First-principles data

At the GGA-PBE level, In4FeLa (space group Pmma) shows a volume of 24 Å³ per atom.
At the r²SCAN level, LaPb2TaO6 (space group C2/m) (-1.2% biaxial strain in the (001) plane) shows a volume of 15 Å³ per atom.
According to AM05, CoFe (space group Pm-3m) has a volume of 11 Å³ per atom. When CoFe (Pm-3m) is measured, the volume is 11.66 Å³/atom (diffraction).
According to GGA-PBEsol, α-Ga2O3 (space group R-3c) (-0.8% biaxial strain in the (0001) plane) has a volume of 10 Å³ per atom. Experiment gives unstrained Ga2O3 (C2/m) a volume of 10.44 Å³/atom (273 K, diffraction).
According to PET-OMat-S (machine-learned potential), Sn2Zn2Ba (space group P4/nmm) (under biaxial strain of +1% in the (001) plane) has a volume of 27 Å³ per atom. Experimentally, unstrained Sn2Zn2Ba (P4/nmm) has a volume of 24.92 Å³/atom (diffraction).
According to rSCAN, Mg3P (space group Pm-3m) has a volume of 19 Å³ per atom.
At the SCAN level, Mo2Co (space group Fm-3m) (at 6 GPa) shows a volume of 15 Å³ per atom.
At the GGA-PBEsol level, Hf7Sr (space group Pmm2) shows a volume of 23 Å³ per atom.
According to PET-OMAD-S (machine-learned potential), YTaO4 (space group P-4m2) (at 2.5 GPa) has a volume of 11 Å³ per atom. When YTaO4 (P2/c) at ambient pressure is measured, the volume is 12.25 Å³/atom (diffraction).
At the GGA-PBEsol level, Zn2Ti (space group Fd-3m) (initial structure: Fd-3m) shows a volume of 14 Å³ per atom. Measurements on Zn2Ti (P63/mmc) find a volume of 15.19 Å³/atom (diffraction).
At the GGA-PBEsol level, MoNbN2 (space group P-3m1) (under biaxial strain of -2% in the (0001) plane) shows a volume of 10 Å³ per atom.
At the MACE-MPA-0 (machine-learned potential) level, WTiHf2O8 (space group Pmmm) shows a volume of 12 Å³ per atom.
At the Stillinger-Weber (force field) level, Zn3Cd2Se4Te (space group Imm2) (under biaxial strain of +3% in the (001) plane) shows a volume of 26 Å³ per atom.
At the r²SCAN level, Ga3AsSb2 (space group I-4m2) shows a volume of 27 Å³ per atom.
At the GGA-PBEsol level, Li6PBi (space group P-6m2) (under biaxial strain of +0.75% in the (0001) plane) shows a volume of 18 Å³ per atom.
According to PET-OMat-S (machine-learned potential), PbSi7 (space group R3m) has a volume of 23 Å³ per atom.
At the PBE+D3 level, dibismuth tritelluride (space group R-3m) (under biaxial strain of -0.5% in the (0001) plane) shows a volume of 35 Å³ per atom. When unstrained Bi2Te3 (R-3m) is measured, the volume is 33.95 Å³/atom (diffraction).
According to BLYP, Li3NbS4 (space group P-43m) has a volume of 31 Å³ per atom.
According to r²SCAN, V2LaLiO7 (space group I-4m2) (+2% axial strain in the [110] direction) has a volume of 12 Å³ per atom.
At the GGA-PBEsol level, Al5InAs2Sb4 (space group P3m1) shows a volume of 28 Å³ per atom.
At the PET-OMAD-S (machine-learned potential) level, Al2PAs (space group P-4m2) (P-4m2 order with 22% unlike pairs) shows a volume of 22 Å³ per atom.
At the GGA-PBE level, AuCdIn8 (space group C222) shows a volume of 27 Å³ per atom.
At the PET-OMat-S (machine-learned potential) level, Al6Co2RhRu3 (space group Cmmm) shows a volume of 13 Å³ per atom.
At the PET-MAD-S 1.6 (machine-learned potential) level, SnO2 (space group P3221) (at 8 GPa) shows a volume of 12 Å³ per atom. Experiment gives SnO2 (P42/mnm) at ambient pressure a volume of 11.91 Å³/atom (diffraction).